Ru5Ni (space group P-3m1) by revPBE -> density of states within about 0.4 eV of the Fermi level 1.028 states/eV per atom
CuAu-ordered In$_{0.5}$Ga$_{0.5}$Sb, +2% biaxial strain in the (001) plane by PBEsol -> volume 32.1 Å³/atom
Cd3Zn2O5 (space group R-3m), -1% uniaxial strain along [0001] by r2SCAN -> volume 11.6 Å³/atom
Ni$_{2}$PtFe (space group Cmmm) by PBEsol -> net moment 1.10 μB/atom
PtYSb (space group F$\bar{4}$3m) by PET-OMat-S (machine-learned potential) (remark: without LO-TO splitting) -> top optical phonon 175 cm-1
Cu$_{3}$Mg$_{3}$S$_{5}$Se (space group P3m1) by PET-OMat-S (machine-learned potential) -> elastic constant C44 7.62 GPa, Poisson's ratio (Hill average) 0.402, longitudinal speed of sound in a polycrystal 4.884 km/s, transverse speed of sound in a polycrystal 1.974 km/s, elastic Debye temperature 241.4 K
FeNbSb (space group F$\bar{4}$3m) by BLYP -> shear modulus (Hill average) 67.76 GPa, Young's modulus (Hill average) 176.0 GPa, elastic constant C11 270.1 GPa, elastic constant C12 83.74 GPa, elastic constant C44 54.64 GPa
CuCo (space group Imma) by PBEsol -> net moment 0.81 μB/atom
IrTiSi$_{2}$ (space group P2$_{1}$/m), +2% biaxial strain in the (001) plane by LAK -> density of states within about 0.2 eV of the Fermi level 0.444 states/eV per atom
cubic perovskite SnPbO$_{3}$ (space group Pm$\bar{3}$m) by GW (G0W0 from PBE) -> calculated smallest direct gap 3.107 eV; vs experimental value: SnPbO3 (Fd-3m): band gap 2.8 eV (powder, UV-vis diffuse reflectance)
rutile TiO$_{2}$ (space group P4$_{2}$/mnm) by r2SCAN (remark: doubtful: it includes the strain energy of another functional's geometry) -> energy of formation -3.36 eV/atom; vs experimental value: formation enthalpy -942 kJ/mol (rutile, 298 K)
ordered Rb$_{0.5}$K$_{1.5}$Se (space group P6/mmm) by PET-OMAD-S (machine-learned potential) -> lowest optical phonon at the zone centre (negative if imaginary) -35.14 cm⁻¹
BaLiB$_{3}$S$_{6}$ (space group Cc), +2% biaxial strain in the (001) plane by PBE -> longest distance from B to its first shell of neighbours 1.839 Å, strain normal to the (001) plane -2.261 %
Nd2ZnTiO6 (space group P4/mmm) by PBEsol -> lattice constant a 3.844 Å, lattice constant c 7.878 Å, density 7.099 g/cm³, mean distance to the nearest neighbour 2.057 Å, shortest distance from Zn to its first shell of neighbours 1.922 Å, longest distance from Zn to its first shell of neighbours 2.040 Å
Pt$_{3}$S$_{2}$Se$_{4}$ (space group C2/m), C2/m order with 39% unlike pairs by PBE+D3(BJ) (remark: doubtful) -> density of states within about 0.2 eV of the Fermi level 0.177 states/eV per atom
Lu2YSc3O9 (space group P3m1), on the lattice of La2YSc3O9 by mBJ -> calculated smallest direct gap 4.577 eV
Ge$_{2}$Au$_{2}$Te$_{5}$ (space group P$\bar{3}$m1), -1.6% uniaxial strain along [1-100] by rev-vdW-DF2 (remark: doubtful) -> density of states within about 0.2 eV of the Fermi level 0.404 states/eV per atom
SnSi$_{2}$ (space group P6/mmm) by PBE -> density of states within about 0.2 eV of the Fermi level 0.561 states/eV per atom, mean Fermi velocity 10.87 10⁵ m/s, energy relative to the I-4m2 structure 283.5 meV/atom
Sn4SeTe7 (space group P3m1) by rev-vdW-DF2 -> volume 30.9 Å³/atom
Al$_{3}$Ga$_{2}$Sc$_{2}$N$_{7}$ (space group Cm), -2.4% biaxial strain in the (001) plane by PBEsol -> energy relative to the unstrained cell 17.66 meV/atom, mean in-plane stress, positive in tension -12.77 GPa
cubic perovskite ZrPbO$_{3}$, at 4 GPa by LDA (VWN) -> calculated band gap 2.29 eV
ordered InSe$_{0.5}$S$_{0.5}$ (space group R3m) by PBEsol+D3 -> volume 26.3 Å³/atom
V$_{4}$C$_{3}$N (space group Pm$\bar{3}$m) by PBE -> density of states within about 0.2 eV of the Fermi level 0.596 states/eV per atom
beta1-Ni$_{3}$Si by LDA -> volume 10.1 Å³/atom